3C-SiC(110) (F-43m) (slab thickness 15.4 Å, H-passivated) was studied in HSE06@PBE, where its conduction band minimum below the vacuum level equals 3.04 eV.
MgCdZn2O4 (I-42m) was studied in WC, where its cell volume per atom equals 12.9 Å³/atom.
Within PBEsol, the (010) surface of Ta2O5 (Pmmn) (6.6 Å film) is found to have a calculated lowest direct bandgap of 2.994 eV. Measurements on bulk Ta2O5 (Amm2) find a band gap of 4.0 eV (powder, diffuse reflectance).
Within r2SCAN, C49 TiSi2(001) (Cmcm) (slab thickness = 8.9 Å) is found to have a workfunction of 4.57 eV. When TiSi2 (Fddd) is measured, the work function is 4.1 eV.
Fe3CoB2 (Fmm2) was studied in PET-OMat-S (machine-learned potential) (remark: without LO-TO splitting), where its highest phonon wavenumber at q = 0 (without LO–TO splitting) equals 541 cm^-1.
Within r2SCAN, a (001)-oriented film of MgMnGe (~13 Å thick) (remark: doubtful) is found to have a density of states N(E) averaged over approximately EF ± 0.2 eV of 0.593 states/eV per atom and a spin polarization P close to the Fermi level of 11.92 %.
Au8PbGe3 (P-4m2) was studied in r2SCAN, where its calculated electronic band gap equals 0.00 eV.
Within PBE, a Ni dopant on a Rh site (NiRh) in Li4RhH4 (I4/m) (1 of 4 replaced) (remark: doubtful: it includes the strain energy of another functional's geometry) is found to have a substitution energy E_sub of 1.11 eV.
The (10-10) surface of PtAu (R-3m) (4.9 Å film) was studied in PBEsol, where its workfunction equals 5.81 eV.
Within optB86b-vdW, Al3GaO6 (Cm) is found to have a calculated largest gap near EF of 3.991 eV and a calculated energy gap between occupied and unoccupied states of 3.991 eV. Experimentally, Al3GaO6 (alloy, R-3c) has a band gap of 7.88 eV (film, XPS energy-loss onset).
Within r2SCAN, a neutral S monovacancy (VS) (site 2 of 2) in Mg2SnS3 (Immm) (30-atom cell, μi = μi(pure element)) is found to have a ΔEf of 3.39 eV.
Within PBE, Mg2CdO3 (I4/mmm) is found to have a cell volume per atom of 11.4 Å³/atom.
Ge2HfSi3N8 (Pm) was studied in PBE (remark: doubtful: it includes the strain energy of another functional's geometry), where its heat of formation equals -0.68 eV/atom.
Mg4ZnO5 (I4/m) was studied in rigid-ion Morse (force field), where its cell volume per atom equals 9.4 Å³/atom.
Within TASK, a neutral Te-on-Se antisite (TeSe) in Cd2Zn2SeTe3 (Pmm2) (supercell size: 32 atoms) is found to have a calculated largest gap near EF of 1.954 eV and a calculated energy gap between occupied and unoccupied states of 1.954 eV.
Sr2CaReS6 (I4/m) was studied in PET-OMat-S (machine-learned potential), where its heat of formation equals -1.17 eV/atom.
Within PBEsol, SnSi3CGe3 (Cm) (remark: doubtful) is found to have a modulus of rigidity (Hill average) of 58.24 GPa, an aggregate Young's modulus Y (VRH) of 143.3 GPa, a Poisson's ratio (Voigt–Reuss–Hill average) of 0.231, an empirical Vickers hardness estimate of 8.794 GPa, a vL (polycrystal) of 6.036 km/s and a polycrystalline transverse sound velocity of 3.572 km/s.
Ge2SbAuTe5(11-20) (P3m1) (slab thickness = 8.6 Å) was studied in PBEsol, where its calculated electronic band gap equals 0.33 eV.
AgCuAl (P3m1) was studied in PBEsol, where its density of states N(E) averaged over approximately EF ± 0.2 eV equals 0.304 states/eV per atom, its mean Fermi speed equals 9.261 10⁵ m/s, its modulus of rigidity (Hill average) equals 39.27 GPa, its aggregate Young's modulus Y (VRH) equals 106.2 GPa, its C11 equals 176.0 GPa and its C12 equals 98.85 GPa.
SrPbHfRuO6 (Pmmm) was studied in PBE, where its cell volume per atom equals 13.4 Å³/atom.
Within PET-OMat-S+D3(BJ) (machine-learned potential), In6Se5S (Cm) is found to have a minimum optical phonon frequency ω_min at the Γ point (imaginary modes negative) of 25.64 cm^-1.
A neutral Hf monovacancy (VHf) in HfZrC2 (R-3m) (in-plane biaxial strain of +1%, (0001) orientation (pseudocubic {111}), 32-atom simulation cell) was studied in r2SCAN, where its density of states N(E) averaged over approximately EF ± 0.4 eV equals 0.281 states/eV per atom.
A Si dopant on a N site (SiN) in cubic ScN (1 of 16 replaced) was studied in LDA (remark: doubtful: it includes the strain energy of another functional's geometry), where its substitution energy E_sub equals 7.74 eV.
zinc-blende GaP (F-43m) was studied in RPBE, where its heat of formation equals -0.41 eV/atom. As measured, it has a formation enthalpy of -24.9 kcal/mol (sphalerite, 298 K, from cell with black phosphorus, emf).